At the LDA level, the (010) surface plane of AuPtCa₂ [Amm2, no. 38] (5.8 Å slab) shows a mean density of states in a window of roughly ±0.2 eV centred on EF of 0.470 states/eV per atom.
According to SevenNet-l3i5 (machine-learned potential), CoAuS₂ [P6₃/mmc, no. 194] has an atomic volume of 17.3 Å^3/atom.
At the r2SCAN+D3(BJ) level, Bi₆S₁₁I [P1, no. 1] (middle one of the dopant pairs) shows an energy of the pair relative to the two isolated defects of -1.016 eV.
According to AM05, a neutral vacant oxygen site (Va_O) (site 3 of 5) in ScAgH₄Cr₂O₁₀ [P1̄, no. 2] (36-atom supercell, elemental reference states) (remark: doubtful: it includes the strain energy of another functional's geometry) has an E_form of 2.80 eV.
According to r2SCAN+rVV10, the (010) surface plane of barite-type potassium tetrafluoroborate (8.2 Å slab) has an IP of 9.22 eV.
At the HSE06 level, a sodium atom occupying an indium lattice site (Na_In) in GaInO₃ II (on 1 of 6 sublattice sites) (remark: doubtful: the step to a band edge, which was taken from another method's bands, may not hold here) shows a calculated energy gap between occupied and unoccupied states of 0.000 eV.
In the lab, CaSnO3 (Pm-3m) shows a volume of 10.97 Å³/atom (diffraction). According to B3LYP, CaSnO3 [Cmcm] has an atomic volume of 12.5 Å^3/atom.
At the HSE06 level, a tin atom occupying a scandium lattice site (Sn_Sc) (site 2 of 4) in AlInSc₂N₄ [Pmm2, no. 25] (Sn doping level: 12.5%) shows a calculated widest gap in the density of states around EF of 2.574 eV and a calculated energy gap between occupied and unoccupied states of 0.000 eV.